| compound | space group | system | lab value | functional | result |
|---|---|---|---|---|---|
| CdCl2-type NiCl2 | R-3m | - | band gap 4.7 eV (single crystal, 100 K, photoconductivity) | vdW-DF-C09 | calculated E_gap 0.7 eV |
| Ga3 P1 Sb2 | I-4m2, tetragonal | using the Ga3AsSb2 cell parameters | - | r2SCAN+rVV10 | calculated E_g (direct) 0.286 eV |
| Ge7 Si1 | P-43m, cubic | - | - | GFN1-xTB (tight binding) | volume 24 Å³/atom |
| Ge1 O8 Zr3 | Pmm2, orthorhombic | - | Ge1 O8 Zr3 (I-42m): volume 10.91 Å³/atom (diffraction) | LDA | volume 11 Å³/atom |
| AsI3 | P-31m | - | AsI3 (R-3): band gap 2.31 eV (90 K, indirect, optical absorption) | HSE06 | calculated E_gap 2.5 eV |
| vacancy-ordered double perovskite Cs2PtCl6 | - | +1% axial strain along [111] at fixed cross-section | - | LDA | electron effective mass m* 0.80 m_e |
| Pt1 S8 Sn2 Ti1 | P2/m, monoclinic | - | - | PBE+D3(BJ) | min. Pt–1NN distance 2.400 angstrom; distance from Pt to its farthest first-shell neighbor 2.400 angstrom |
| In2ScAlO6 | P4/mmm | - | - | PBEsol | ρ 5.766 g/cc; mean nearest-neighbour distance 2.029 angstrom; cell parameter a 3.873 angstrom; c lattice constant 7.635 angstrom; average distance from the In site to its 12 nearest neighbors 2.726 angstrom |
| Ge4 Pb1 S5 | I4/mmm, tetragonal | - | - | PBEsol | E_form -0.3 eV per atom |
| Ge1 S4 Sb2 | I-4m2, tetragonal | - | - | rev-vdW-DF2 | volume 23 Å³/atom |
| Ce1 Zr1 | R-3m, rhombohedral | - | - | PBEsol | cell parameter a 3.207 angstrom; c lattice constant 16.11 angstrom; ρ 8.032 g/cc; mean nearest-neighbour distance 3.207 angstrom; min. Ce–1NN distance 3.207 angstrom; distance from Ce to its farthest first-shell neighbor 3.261 angstrom |
| Mg1 O2 Zn1 | P3m1, trigonal | - | Mg1 O2 Zn1 (alloy, P63mc): band gap 4.5 eV (film) | GW (G₀W₀@PBE) | calculated E_g (direct) 3.453 eV |
| O3 Sn1 Ti1 | Amm2, orthorhombic | at 2.5 GPa | - | r2SCAN | electron effective mass m* 1.02 m_e |
| I3 Sb1 | P-31m, trigonal | - | I3 Sb1 (R-3): band gap 2.3 eV | HSE06 | calculated E_g (direct) 2.243 eV |
| θ-Al2O3 | C2/m | +1% biaxial strain in the (001) plane | unstrained Al2O3 (α (sapphire), R-3c): band gap 8.8 eV | HSE06@PBE | calculated E_g (direct) 6.383 eV |
| Ba2 O6 Pb1 Zr1 | P4/mmm, tetragonal | - | - | PBE | volume 16 Å³/atom |